La2Y3LuO9 (P3m1) was studied in DFT-PBEsol, where its calculated minimum direct band gap equals 3.835 eV. Within rMS-RPBEl, Rb2TiBr5 (P4/mmm) is found to have a net spin moment of 0.12 μB per atom. Within PET-OMat-S (machine-learned potential), inverse Heusler Ti2FeGa is found to have a G_VRH of 36.93 GPa, an isotropic Young's modulus in the Voigt–Reuss–Hill (VRH) scheme of 101.6 GPa, an elastic constant C11 of 155.9 GPa, an elastic constant C12 of 125.5 GPa, an elastic constant C44 of 65.90 GPa and a Poisson's ratio (Voigt–Reuss–Hill average) of 0.375. Mn5Fe2Ni7 (P4/mmm) was studied in MEAM (force field), where its mean atomic volume equals 11.7 Å³/atom. Ga2AlAs2P (P3m1) was studied in DFT-PBEsol, where its compression modulus equals 75 GPa. Within vdW-DF, Rh3Al (Pmmn) is found to have an average DOS within approximately ±0.2 eV of the Fermi level of 0.879 states/eV per atom. Within DFT-PBEsol, a freestanding sheet of TiSn3Se8 is found to have a calculated E_gap of 0.00 eV. Within rVV10, WVS2Se2 (P-6m2) is found to have a mean atomic volume of 19.6 Å³/atom. Ge2SnTe4 (C2/m) ((001) plane strained biaxially by -2.4%) was studied in PET-MAD-S 1.6 (machine-learned potential), where its mean atomic volume equals 29.9 Å³/atom. Y2TaNbO8 (P2) was studied in DFT-PBEsol, where its hole effective mass (harmonic mean over directions) equals 1.761 m_e and its median energy of optical transitions equals 8.129 eV. CB4Cl6O (R3m) (at a pressure of 1.5 GPa) was studied in optB88-vdW, where its lowest optical phonon frequency at Γ (imaginary shown as negative) equals 35.59 cm-1. Within LAK, Pt (Fm-3m) (-1.2% uniaxial strain along [001]) is found to have a mean atomic volume of 16.0 Å³/atom. In the lab, unstrained Pt (Fm-3m) shows a volume of 15.08 Å³/atom (diffraction). AgCd2SbSe4 (Cm) was studied in hybrid DFT (HSE06), where its mean atomic volume equals 28.8 Å³/atom. Mg3CdF8 (Cmmm) ((100) plane strained biaxially by +1.5%) was studied in DFT-PBEsol, where its low-frequency dielectric constant equals 6.5. Within SevenNet-l3i5 (machine-learned potential), Co4Ni3Cu (P2/m) (ε_[010] = -2%, uniaxial) is found to have a strain-induced change in total energy of 3.984 meV/atom and a stress along the uniaxial loading direction (positive for tension) of -6.001 GPa. BaAl2TiO6 (R-3) was studied in DFT-PBEsol, where its formation energy per atom equals -3.12 eV atom⁻¹. Within rev-vdW-DF2, ZrTe5 (Cmcm) is found to have a mean atomic volume of 33.5 Å³/atom. Within DFT (r2SCAN), AgSnTlS3 (Cmcm) ((001) plane strained biaxially by -0.8%) (remark: doubtful) is found to have an optical constant k at λ = 589 nm of 0.650. Within DFT (r2SCAN), Ag3Ga (Pm-3m) is found to have a compression modulus of 98 GPa. Ag2Mo2O7 (P-1) (+1% biaxial strain in the (100) plane) was studied in r²SCAN+rVV10 (remark: doubtful), where its effective mass of electrons equals 2.06 m_e. Tl2PdF3Br (Amm2) (applied [001]–[100] shear of +4.5%) was studied in vdW-DF-cx (remark: doubtful), where its hole effective mass (harmonic mean over directions) equals 2.299 m_e. Within r²SCAN+D3(BJ), C10H8Br2Cl2N2Pd (P-1) (at a pressure of 0.5 GPa) is found to have a longest H bond length in the first coordination shell of 1.080 Å and a (V − V0)/V0 of -3.818 %. Within DFT (r2SCAN), 2H delafossite CuCrO2 ((0001) plane strained biaxially by +0.75%) is found to have a max. atomic spin moment ms of 2.750 Bohr magnetons. In experiments on CuCrO2 (R-3m), the ordered moment is 2.8 μB (for Cr, give or take 0.2, the largest moment of an elliptical helix, at 5 K, by neutron diffraction, on a single crystal). Mn2Ge (P63/mmc) (+0.75% biaxial strain in the (0001) plane) was studied in PBEsol+DMFT, where its largest persistent d-electron local moment in the paramagnet equals 2.715 Bohr magnetons and its largest instantaneous d-shell magnetic moment equals 3.075 Bohr magnetons.